Simulation summary

[PET-OMat-S (machine-learned potential)] Ga₂LaLu₂ (space group I4/mmm, no. 139): min. optical phonon freq. at Γ (imag. as negative) = 53.04 1/cm
[r²SCAN+rVV10] gupeiite (Fe₃Si): near-Fermi-level density of states (DOS, window half-width ≈ 0.2 eV) = 0.707 states/eV per atom, average vF = 4.143 10⁵ m/s, spin polarization near the Fermi level = -41.06 %, maximum site-projected spin moment = 2.651 Bohr magnetons [experimental value: ordered moment 1.2 μB (for Fe)]
[DFT (r2SCAN)] GaO₄V (space group I4̄, no. 82): formation energy per atom = -2.30 eV/atom
[MACE-MPA-0 (machine-learned potential)] SrCdS2O8 (space group P-3m1): arithmetic mean of the Voigt and Reuss shear moduli = 18.49 GPa, Young's modulus (Voigt–Reuss–Hill average) = 49.96 GPa, elastic stiffness coefficient c11 = 95.12 GPa, elastic stiffness coefficient c12 = 52.33 GPa, elastic stiffness coefficient c13 = 36.07 GPa, elastic stiffness coefficient c33 = 74.38 GPa
[DFT-PBEsol] hexagonal CW (space group P6̄m2, no. 187), +3% biaxial strain in the (11-20) plane: near-Fermi-level density of states (DOS, window half-width ≈ 0.2 eV) = 0.139 states/eV per atom, strain-induced change in total energy = 50.58 meV atom⁻¹, average in-plane normal stress (+ tensile, − compressive) = 25.31 GPa
[r²SCAN+D4] AgAs₂LiSr₂ (space group P6̄m2, no. 187): orientationally averaged effective hole mass (harmonic average) = 0.115 m0
[DFT (r2SCAN)] TaMo5 (space group Cmmm), -1% biaxial strain in the (001) plane (remark: without LO-TO splitting): highest optical phonon frequency at Γ = 281 1/cm
[HSEsol] GeO₆Ru₂ (space group P3̄1m, no. 162): calculated VBM–CBM gap = 0.00 eV
[DFT-PBEsol] Al₃CaCuGe₂La₂ (space group Amm2, no. 38): near-Fermi-level density of states (DOS, window half-width ≈ 0.2 eV) = 0.451 states/eV per atom, arithmetic mean of the Voigt and Reuss shear moduli = 43.67 GPa, Young's modulus (Voigt–Reuss–Hill average) = 108.8 GPa, VRH Poisson's ratio = 0.246, aggregate compressional wave velocity VP = 4.958 km/s, isotropic aggregate VS = 2.878 km/s
[DFT-PBEsol] N₂VY (space group P6₃/mmc, no. 194): K0 = 236 GPa
[DFT (r2SCAN)] LaCuAs (space group P63/mmc): near-Fermi-level density of states (DOS, window half-width ≈ 0.2 eV) = 0.709 states/eV per atom
[PBEsol on HSE06 bands with spin–orbit coupling] Hf₂N₂S (space group P3̄m1, no. 164), +2.25% uniaxial strain along [0001]: 300 K electron mobility averaged over x, y and z = 142.1 cm2/V·s, μe along the stress axis at 300 K = 93.42 cm2/V·s, electron mobility μe at 300 K averaged over directions normal to the stress axis = 166.5 cm2/V·s, Tr(μh)/3 at T = 300 K = 144.1 cm2/V·s, μh along the stress axis at 300 K = 187.0 cm2/V·s, mean hole mobility transverse to the applied stress at 300 K = 122.6 cm2/V·s
[PBEsol+SOC] CdCl₂Mn (space group C2/m, no. 12): maximum site-projected spin moment = 4.279 Bohr magnetons, maximum on-site orbital magnetic moment (absolute value) = 0.008 Bohr magnetons
[r²SCAN+rVV10] B₆W₂Y (space group P6/mmm, no. 191): atomic volume = 9.6 Å³ per atom
[B1WC] Be3ZnS2Se2 (space group R3m): calculated minimum direct energy gap = 3.737 eV
[BLYP+D3(BJ)] CaGaH₅ (space group P2₁, no. 4), +3% biaxial strain in the (001) plane, other dimensions held: strain-induced change in total energy = 5.354 meV atom⁻¹, average in-plane normal stress (+ tensile, − compressive) = 2.671 GPa
[PET-OMat-S+D3(BJ) (machine-learned potential)] KLiSe (space group P4/nmm, no. 129): mean κ_lat (T = 300 K) = 4.364 W/(m K), phonon thermal conductivity κph in the plane normal to c at 300 K = 5.221 W/(m K), c-axis κ_lat at 300 K = 2.651 W/(m K), average lattice thermal conductivity of the isotopically pure crystal at 300 K = 4.626 W/(m K)
[DFT-PBEsol] InNi₆W (space group P4/mmm, no. 123) (remark: without LO-TO splitting): highest optical phonon frequency at Γ = 270 1/cm
[DFT-PBEsol] HfN₄NbV₂ (space group P3m1, no. 156): electron-phonon resistivity at 300 K = 27.9 μΩ-cm
[DFT (r2SCAN)] SiC (space group P3m1): calculated minimum direct energy gap = 3.281 eV [experimental value: SiC (cubic, F-43m): smallest direct gap 6.0 eV (300 K)]
[SevenNet-0 (machine-learned potential)] Al₃RuSi₂Y₃ (space group P6̄2m, no. 189): min. optical phonon freq. at Γ (imag. as negative) = 84.22 1/cm
[MS-PBEl] GeRh₄TiZn₂ (space group P4/mmm, no. 123): near-Fermi-level density of states (DOS, window half-width ≈ 0.2 eV) = 0.287 states/eV per atom
[hybrid DFT (HSE06)] NbPt₂ (space group I4/mmm, no. 139): atomic volume = 16.0 Å³ per atom [experimental value: NbPt2 (Immm): volume 15.60 Å³/atom (diffraction)]
[mBEEF] CGa₃GeN₃ (space group Pm, no. 6): atomic volume = 11.4 Å³ per atom